Computed values

| Compound | Symmetry | Case | Functional | Remark | Computed band gap Eg [eV] | experiment |
|---|---|---|---|---|---|---|
| InGaS3 | P21/m | on the lattice of InGaSe3 | HISS | - | 2.09 | unstrained InGaS3 (P61): band gap = 2.73 eV (imaging spectroscopic ellipsometry) |
| Ba₂O₆SrW | Fm3̄m | in the Ba₂SrSeO₆ lattice | HSE06 hybrid DFT | - | 4.45 | - |
| rhombohedral Bi₂Se₃ | R3̄m | +1.2% [112̄0] uniaxial strain | HLE17 | - | 0.85 | unstrained Bi2Se3 (tetradymite, R-3m): band gap = 0.27 eV (298 K) |
| MnNaSb | P4/nmm | -1.5% [100] uniaxial strain | HSE06 hybrid DFT | - | 1.64 | - |
| HgSe | P3₂21 | -2.25% [11̄00] uniaxial strain | SCAN0 | - | 2.84 | unstrained HgSe (F-43m): band gap = 0.0 eV (zero-gap material) |
| B2PSb | R3m | +4.5% biaxial strain in the (0001) plane | DFT-LDA | - | 0.58 | - |
| S₂Ti | R3m | in the TiSe₂ lattice | HSE12 | - | 1.15 | unstrained S2Ti (P-3m1): band gap = 0.2 eV (approximate, degenerate semiconductor) |
| InS₂Ta | P6̄m2 | -1.2% [0001] uniaxial strain | HSE06 hybrid DFT | - | 0.00 | - |
| NaSrAs | F-43m | - | HSE06 hybrid DFT | - | 1.99 | - |
| O₄PtRu | Cmmm | (001) in-plane biaxial strain of -1.2% | HISS | doubtful: the run may have ended in a false, metastable or unconverged electronic or spin state | 0.51 | - |
| Ti3Mg2 | R-3m | -0.8% biaxial strain in the (0001) plane | r2SCAN-L | - | 0.00 | - |
| Cu₂GaInS₄ | I4̄ | +0.75% [110] uniaxial strain | TASK | - | 1.37 | - |
| GaMoNi | P6̄2m | in the TaNiGa lattice | HSE06 hybrid DFT | - | 0.00 | - |
| Se₂Te | C2/m | - | r2SCAN+D3(BJ) | - | 0.83 | - |
| ZrSnTe4 | P2/m | - | LDA (VWN) | - | 0.00 | - |
| Cs3LaY2S6 | Cm | on the lattice of Cs3LaSc2S6 | GGA-PBEsol | - | 2.09 | - |
| Cd₃MgTe₄ | P3m1 | in the MgZn₃Te₄ lattice | DFT-LDA | - | 1.36 | - |
| Ga2Te5 | I4/m | - | HSE12 | - | 1.85 | Ga2Te5 (I4/m): smallest direct gap = 1.36 eV (film, optical absorption corrected for scattering) |
| CoSi₂WZr | I4̄m2 | - | GGA-PBEsol | - | 0.00 | - |
| Al₂Ga₃N₄Sb | R3m | - | HISS | - | 0.00 | - |
| Al₂Fe₇ | P3̄m1 | +3.6% biaxial strain in (0001), no Poisson relaxation | HSE12s | - | 0.00 | - |
| K₂Rb₂SSe | P4mm | - | HSE06 hybrid DFT | - | 2.65 | - |
| As₅Ga₃In₃N | Pmm2 | - | DFT-LDA | - | 0.00 | - |
| InIrRhTi | I4̄m2 | (001) in-plane biaxial strain of -1% | r2SCAN meta-GGA | - | 0.00 | - |
| Sc₂SeTe | R3m | - | rev-vdW-DF2 | - | 0.00 | - |
| stannite Ag₂CdSe₄Sn | - | - | mBJ | - | 0.72 | - |
| AlO₃Sc | Pmc2₁ | in the YAlO₃ lattice | vdW-DF-cx | - | 3.57 | - |
| CrF6 | R-3 | at 4 GPa | vdW-DF3-opt2 | - | 1.85 | - |
| AlTe | R3m | 4 GPa | HSE06+D3(BJ) | - | 0.96 | - |
| Cl₂O₂S | Fdd2 | - | r2SCAN+D3(BJ) | - | 4.36 | - |
| HgSnTe₄Zn₂ | C2/m | - | DFT-LDA | - | 0.00 | - |
| AuK₃S₂ | R3̄c | - | r2SCAN+D3(BJ)-ATM | - | 2.87 | - |